Simulation summary

| Crystal | Functional | Volume [Å³ per atom] | expt. |
|---|---|---|---|
| bcc iron | GGA-PBE | 11.4 | volume 11.78 Å³/atom (298 K, diffraction) |